Computed values

Crystal & Symmetry & System & Method & Remark & Result & experimental value \\
\hline
monoclinic BrOSr & No. 12 & - & HSE06+D3 & - & calculated band gap E_g 5.05 eV & - \\
orthorhombic N₂Sc₂Ti & No. 71 & at the lattice parameters of Sc₂ZrN₂ & r2SCAN+rVV10 & - & mean density of states in a window of roughly ±0.2 eV centred on E_F 0.607 states/eV per atom & - \\
cubic double perovskite Ba₂O₆ScTa & - & - & GW (G₀W₀@HSE06) & - & calculated band gap E_g 5.29 eV & band gap 4.66 eV (powder, diffuse reflectance) \\
anti-ReO3-type sodium nitride & - & - & GGA-PBEsol & without LO-TO splitting & maximum zone-center phonon frequency (no LO-TO splitting) 382 cm⁻¹ & - \\
tetragonal lead titanium oxide & - & - & HSE & - & calculated direct gap E_g,dir 3.994 eV & - \\
Ag2In2Se3S & Pm & - & GGA-PBEsol & - & mean density of states in a window of roughly ±0.2 eV centred on E_F 0.056 states/eV per atom & - \\
monoclinic AsScSe₃ & No. 11 & - & GGA-PBEsol & - & length of lattice vector a 6.686 Å; cell length b 3.781 Å; c-axis length 9.643 Å; calculated density 4.982 g/cm^3; average nearest-neighbor distance ⟨d_NN⟩ 2.622 Å; ∠(a, c) of the conventional cell 102.7 deg & - \\
Cd6S5Se & C2/m & - & GGA-PBEsol & - & lowest optical phonon frequency at Γ (imaginary shown as negative) -35.22 cm⁻¹ & - \\
monoclinic Ag₂Bi₂K₃Rb & No. 6 & - & GGA-PBEsol & - & transverse sound velocity v_t of the polycrystalline aggregate 1.293 km/s; Debye temperature (elastic) 130.6 K & - \\
tetragonal dizirconium silicide & No. 140 & -0.8% (001) biaxial strain & HSE & without LO-TO splitting & maximum zone-center phonon frequency (no LO-TO splitting) 350 cm⁻¹ & - \\
trigonal Br₆CdCsGa & No. 149 & - & GGA-PBEsol & without LO-TO splitting & maximum zone-center phonon frequency (no LO-TO splitting) 201 cm⁻¹ & - \\
orthorhombic LaNO₂Zr & No. 24 & - & HISS & - & calculated band gap E_g 3.87 eV & LaNO2Zr (Pnma): band gap 2.8 eV \\
triclinic CsS₂SnTe & No. 1 & - & GGA-PBEsol & doubtful & direction-averaged optical dielectric constant 6.079; static refractive index n(0) averaged over directions 2.466 & - \\
monoclinic BeBrCl₂Cs & No. 9 & uniaxial strain ε = -2.4% along [100] & r²SCAN & - & strain energy per atom 1.146 meV atom⁻¹; uniaxial stress (tension positive) -0.512 GPa & - \\
tetragonal Ge₉Si & No. 119 & uniaxial strain ε = +1.6% along [110] & AM05 & - & calculated band gap E_g 0.16 eV & - \\
rhombohedral CCu₂Sc₂ & No. 166 & at the lattice parameters of Sc₂Ag₂C & vdW-DF-cx & - & mean density of states in a window of roughly ±0.2 eV centred on E_F 0.489 states/eV per atom & - \\
rhombohedral Al₇As₃P₂Sb₂ & No. 160 & +3% (10-10) biaxial strain & HSE & - & calculated band gap E_g 0.64 eV & - \\
Ruddlesden-Popper barium orthostannate & - & uniaxial strain ε = +1% along [110] & GLLB-SC & - & calculated band gap E_g 5.20 eV & - \\
trigonal Ag₂BaP₂Sr & No. 164 & -1.2% (0001) biaxial strain & N12 & - & lowest optical phonon frequency at Γ (imaginary shown as negative) 84.32 cm⁻¹ & - \\
tetragonal BaO₄Pb₃ & No. 107 & uniaxial strain ε = +1.5% along [100] & HSE & - & calculated band gap E_g 2.74 eV & - \\
cubic CoFe₂Pb & No. 216 & - & PET-OMat-S (machine-learned potential) & - & polycrystalline longitudinal sound velocity 3.981 km/s; transverse sound velocity v_t of the polycrystalline aggregate 2.015 km/s; Debye temperature (elastic) 277.9 K & - \\
MgNiPtZn & F-43m & - & rMS-RPBEl & doubtful: the cells may be in different spin or electronic states, so their differences needn't come from the stated change & mean density of states in a window of roughly ±0.2 eV centred on E_F 0.480 states/eV per atom; average electron speed at the Fermi level 5.236 10⁵ m/s & - \\
tetragonal AgAuInY & No. 119 & - & r2SCAN+rVV10 & doubtful: it includes the strain energy of another functional's geometry & energy of mixing ΔE_mix (reference states: YAg₂In and YAu₂In, both in space group Fm-3m) -12.99 meV atom⁻¹ & - \\
orthorhombic NiPSr₂ & No. 38 & - & PBEsol+DMFT & - & largest screened d-shell local moment in the paramagnetic phase 0.078 μ_B; maximum equal-time d-shell moment 0.892 μ_B; quasi-particle mass in units of the bare band mass 1.088 & - \\